- TaY2LaO7 (space group Cmcm): r2SCAN electronic contribution to the dielectric constant 4.29, ε0 − ε∞ 23.9, optical index n 2.07, optical birefringence 0.035, normal-incidence reflectance below the band gap 0.122, electronic contribution to the polarizability 18.9 Å³ per formula unit
- AgSb2F11 (space group I4/mcm): r2SCAN (remark: has imaginary modes) electronic contribution to the dielectric constant 2.21, ε0 − ε∞ 3.55, optical index n 1.49, optical birefringence 0.023, normal-incidence reflectance below the band gap 0.038, electronic contribution to the polarizability 15.0 Å³ per formula unit
- Cs2CO3 (space group P21/c): r2SCAN electronic contribution to the dielectric constant 2.53, ε0 − ε∞ 6.13, optical index n 1.59, optical birefringence 0.071, normal-incidence reflectance below the band gap 0.052, electronic contribution to the polarizability 10.3 Å³ per formula unit
- MgSrBaAsP (space group Cmc21): HSE06 electronic contribution to the dielectric constant 7.37, optical index n 2.71, optical birefringence 0.022, normal-incidence reflectance below the band gap 0.213, electronic contribution to the polarizability 23.6 Å³ per formula unit
- CoSnF6 (space group R-3): HSE06 electronic contribution to the dielectric constant 2.20, optical index n 1.48, optical birefringence 0.009, normal-incidence reflectance below the band gap 0.038, electronic contribution to the polarizability 7.31 Å³ per formula unit
- RbCaCO3F (space group P-62m): r2SCAN electronic contribution to the dielectric constant 2.34, ε0 − ε∞ 5.09, optical index n 1.53, optical birefringence 0.109, normal-incidence reflectance below the band gap 0.044, electronic contribution to the polarizability 7.92 Å³ per formula unit
- Ag2CuFeO4 (space group P2/m): HSE06 electronic contribution to the dielectric constant 8.41, optical index n 2.90, optical birefringence 0.371, normal-incidence reflectance below the band gap 0.237, electronic contribution to the polarizability 16.4 Å³ per formula unit
- ZrSe2 (space group P63mc): r2SCAN and r2SCAN+rVV10 electronic contribution to the dielectric constant 10.2, ε0 − ε∞ 28.3, optical index n 3.20, optical birefringence 1.131, normal-incidence reflectance below the band gap 0.274, electronic contribution to the polarizability 14.1 Å³ per formula unit
- plumboselite (Pb3O5Se) (space group Cmc21): HSE06 electronic contribution to the dielectric constant 4.79, optical index n 2.19, optical birefringence 0.068, normal-incidence reflectance below the band gap 0.139, electronic contribution to the polarizability 21.4 Å³ per formula unit
- hexagonal YH3 (space group P63cm): HSE06 electronic contribution to the dielectric constant 6.46, optical index n 2.54, optical birefringence 0.064, normal-incidence reflectance below the band gap 0.189, electronic contribution to the polarizability 5.89 Å³ per formula unit
- Ga2CaS4 (space group Cccm): r2SCAN electronic contribution to the dielectric constant 5.17, ε0 − ε∞ 5.47, optical index n 2.27, optical birefringence 0.251, normal-incidence reflectance below the band gap 0.151, electronic contribution to the polarizability 21.5 Å³ per formula unit
- WMnO3 (space group R-3): HSE06 electronic contribution to the dielectric constant 9.12, optical index n 3.02, optical birefringence 1.131, normal-incidence reflectance below the band gap 0.252, electronic contribution to the polarizability 10.3 Å³ per formula unit
- SrB2O4 (space group Pbcn): HSE06 electronic contribution to the dielectric constant 2.57, optical index n 1.60, optical birefringence 0.135, normal-incidence reflectance below the band gap 0.054, electronic contribution to the polarizability 7.05 Å³ per formula unit; vs experimental value: refractive index = 1.66 (powder, at 589 nm, greatest principal value, grain immersion)
- CaC2-III (space group C2/m): r2SCAN electronic contribution to the dielectric constant 3.67, ε0 − ε∞ 5.08, optical index n 1.92, optical birefringence 0.141, normal-incidence reflectance below the band gap 0.099, electronic contribution to the polarizability 5.45 Å³ per formula unit; vs experimental value: CaC2 (I4/mmm): size of the birefringence = 0.05 (at 589 nm); CaC2 (phase not stated): refractive index = 1.75 (at 589 nm, tetragonal form)
- La2SrTe4 (space group I-42d): HSE06 electronic contribution to the dielectric constant 8.99, optical index n 3.00, optical birefringence 0.022, normal-incidence reflectance below the band gap 0.250, electronic contribution to the polarizability 40.1 Å³ per formula unit
- AlIn2FeO6 (space group R3): r2SCAN+U and HSE06 electronic contribution to the dielectric constant 4.29, ε0 − ε∞ 10.5, optical index n 2.07, optical birefringence 0.075, normal-incidence reflectance below the band gap 0.122, electronic contribution to the polarizability 13.5 Å³ per formula unit
- pyrochroite Mn(OH)2 (space group P-3m1): HSE06 electronic contribution to the dielectric constant 2.99, optical index n 1.73, optical birefringence 0.062, normal-incidence reflectance below the band gap 0.071, electronic contribution to the polarizability 4.17 Å³ per formula unit; vs experimental value: refractive index = 1.723 (pyrochroite, at 589 nm), size of the birefringence = 0.04 (pyrochroite, at 589 nm)
- MgCdSe2 (space group P-4m2): r2SCAN and r2SCAN+rVV10 electronic contribution to the dielectric constant 5.18, ε0 − ε∞ 2.83, optical index n 2.28, optical birefringence 0.012, normal-incidence reflectance below the band gap 0.152, electronic contribution to the polarizability 15.1 Å³ per formula unit
- GeO (space group Imm2): HSE06 electronic contribution to the dielectric constant 3.81, optical index n 1.95, optical birefringence 0.446, normal-incidence reflectance below the band gap 0.104, electronic contribution to the polarizability 4.58 Å³ per formula unit; vs experimental value: GeO (amorphous): refractive index = 1.78
- BaSiS3 (space group C2/c): HSE06 electronic contribution to the dielectric constant 3.89, optical index n 1.97, optical birefringence 0.099, normal-incidence reflectance below the band gap 0.107, electronic contribution to the polarizability 17.1 Å³ per formula unit
- Zn2NF (space group Pna21): HSE06 electronic contribution to the dielectric constant 3.08, optical index n 1.76, optical birefringence 0.049, normal-incidence reflectance below the band gap 0.075, electronic contribution to the polarizability 6.33 Å³ per formula unit
- Ba2ZnF6 (space group Cmce): r2SCAN electronic contribution to the dielectric constant 2.51, ε0 − ε∞ 9.94, optical index n 1.59, optical birefringence 0.003, normal-incidence reflectance below the band gap 0.051, electronic contribution to the polarizability 10.9 Å³ per formula unit
- PtCuF6 (space group P-1): HSE06 electronic contribution to the dielectric constant 2.94, optical index n 1.71, optical birefringence 0.046, normal-incidence reflectance below the band gap 0.069, electronic contribution to the polarizability 9.08 Å³ per formula unit
- BaGaSbO5 (space group C2/c): r2SCAN electronic contribution to the dielectric constant 3.68, ε0 − ε∞ 7.65, optical index n 1.92, optical birefringence 0.062, normal-incidence reflectance below the band gap 0.099, electronic contribution to the polarizability 12.9 Å³ per formula unit